Simulation summary

CsTlAs2F12 (P-1)
functional: GGA-PBEsol
remark: without LO-TO splitting
highest Γ-point phonon frequency: 671 1/cm

ordered Mg0.5Zn0.5Se (P3m1), -0.8% biaxial strain in the (0001) plane
functional: PET-OMAD-S+D3(BJ) (machine-learned potential)
remark: without LO-TO splitting
highest Γ-point phonon frequency: 309 1/cm

PbSiC2 (P3m1), -1.5% biaxial strain in the (10-10) plane, other dimensions held
functional: PET-OMat-S (machine-learned potential)
remark: without LO-TO splitting
highest Γ-point phonon frequency: 805 1/cm

Ni2PAsS2 (P21)
functional: PET-OMat-S (machine-learned potential)
remark: without LO-TO splitting
highest Γ-point phonon frequency: 386 1/cm

CuPt-ordered In2PAs (R3m), +1% uniaxial strain along [0001], other dimensions held
functional: PET-MAD-S 1.6+D3(BJ) (machine-learned potential)
remark: without LO-TO splitting
highest Γ-point phonon frequency: 299 1/cm

PtZnGe2 (P-3m1)
functional: PET-OMAD-S (machine-learned potential)
remark: without LO-TO splitting
highest Γ-point phonon frequency: 248 1/cm

H2HfWO6 (R-3)
functional: GGA-PBE
remark: without LO-TO splitting
highest Γ-point phonon frequency: 1277 1/cm

Pb2LaNbO6 (Fm-3m)
functional: GGA-PBEsol
remark: without LO-TO splitting
highest Γ-point phonon frequency: 828 1/cm

zinc blende GaN (F-43m), +1.5% uniaxial strain along [111]
functional: GFN1-xTB (tight binding)
remark: without LO-TO splitting
highest Γ-point phonon frequency: 408 1/cm
measured: unstrained GaN (F-43m): highest zone-centre phonon 552 cm⁻¹

YAlO3 (I4/mcm)
functional: MACE-MPA-0 (machine-learned potential)
remark: without LO-TO splitting
highest Γ-point phonon frequency: 772 1/cm

YbC6 (P63/mmc), -0.75% biaxial strain in the (0001) plane
functional: GGA-PBEsol
remark: without LO-TO splitting
highest Γ-point phonon frequency: 1544 1/cm
measured: unstrained YbC6 (stage-1 graphite intercalation compound, P63/mmc): highest zone-centre phonon 1515 cm⁻¹ (300 K, micro-Raman)

PtHgPb (Imma)
functional: PET-OMat-S (machine-learned potential)
remark: without LO-TO splitting
highest Γ-point phonon frequency: 164 1/cm

NbWCAs (Pmma)
functional: PET-MAD-S 1.6 (machine-learned potential)
remark: without LO-TO splitting
highest Γ-point phonon frequency: 794 1/cm

rhombohedral Sb (R-3m), -1.5% biaxial strain in the (0001) plane, other dimensions held
functional: PET-OMAD-S (machine-learned potential)
remark: without LO-TO splitting
highest Γ-point phonon frequency: 134 1/cm
measured: Sb (R-3m): highest zone-centre phonon 150 cm⁻¹ (at room temperature, by Raman spectroscopy, on crystalline antimony of 99.999% purity)

fluorite-type SnO2 (Fm-3m)
functional: PET-OMat-S (machine-learned potential)
remark: without LO-TO splitting
highest Γ-point phonon frequency: 504 1/cm
measured: SnO2 (rutile, P42/mnm): highest zone-centre phonon 776 cm⁻¹ (B2g Raman)

CuAu-ordered GaAs0.5Sb0.5 (P-4m2), -1.2% biaxial strain in the (001) plane
functional: GGA-PBEsol
remark: without LO-TO splitting
highest Γ-point phonon frequency: 248 1/cm

omega-Nb
functional: GFN1-xTB (tight binding)
remark: without LO-TO splitting
highest Γ-point phonon frequency: 140 1/cm

InCu3O2 (R-3m)
functional: GGA-PBEsol
remark: without LO-TO splitting
highest Γ-point phonon frequency: 610 1/cm

ordered Sc0.5Al0.5N (P-3m1), +1.5% biaxial strain in the (0001) plane, other dimensions held
functional: PET-OMAD-S (machine-learned potential)
remark: without LO-TO splitting
highest Γ-point phonon frequency: 712 1/cm

CoAuAl (P3m1)
functional: SevenNet-0 (machine-learned potential)
remark: without LO-TO splitting
highest Γ-point phonon frequency: 401 1/cm

AgBiAsI (R3m)
functional: r2SCAN+D4
remark: without LO-TO splitting
highest Γ-point phonon frequency: 183 1/cm

AgBiO2 (R-3m)
functional: GGA-PBE
remark: without LO-TO splitting
highest Γ-point phonon frequency: 523 1/cm

Mg3ZnS3Se (Pmm2)
functional: GGA-PBEsol
remark: without LO-TO splitting
highest Γ-point phonon frequency: 354 1/cm

BaSrZr2O6 (Pmm2)
functional: rigid-ion Morse (force field)
remark: doubtful; without LO-TO splitting
highest Γ-point phonon frequency: 871 1/cm